## ordered In0.6Al0.2Ga0.2As [Cm]
PBEsol results
volume: 26 Å³/atom

## SnPbSeTe [P4/nmm]
PBEsol results
volume: 30 Å³/atom

## HfWN2 [P-6m2]
SevenNet-l3i5 (machine-learned potential) results
volume: 11 Å³/atom

## ReSTe [F-43m]
PET-MAD-S 1.6 (machine-learned potential) results
volume: 21 Å³/atom
measured: volume = 21.19 Å³/atom (diffraction)

## WMoTe4 [Pmma]
vdW-DF results
volume: 29 Å³/atom

## In4As3N [Pm-3m]
PBEsol results
volume: 20 Å³/atom

## TiGe2O6 [C2]
PBE results
volume: 16 Å³/atom

## Be3Ga [P-6m2]
PBEsol results
volume: 11 Å³/atom

## ordered Sc0.5Al0.5N [Cm]
PET-MAD-S 1.6+D3(BJ) (machine-learned potential) results
volume: 10 Å³/atom

## δ-niobium nitride
PET-OMAD-S (machine-learned potential) results
volume: 10 Å³/atom
measured: volume = 10.47 Å³/atom (diffraction)

## GaSc3O6 [R3]
PBEsol results
volume: 11 Å³/atom

## CaMgCl4 [C2/m]
PBE+D4 results
volume: 25 Å³/atom

## Ag3Sn [Pmmn]
PBEsol results
volume: 18 Å³/atom
measured: volume = 18.49 Å³/atom (diffraction)

## Co2NiSi6 [I4/mmm]
PBEsol results
volume: 13 Å³/atom

## ordered Sc0.5In0.5N [P3m1]
r²SCAN+D3(BJ) results
volume: 15 Å³/atom

## PbBr2 [P63mc]
LDA results
volume: 33 Å³/atom
measured: PbBr2 (Pnma): volume = 30.32 Å³/atom (diffraction)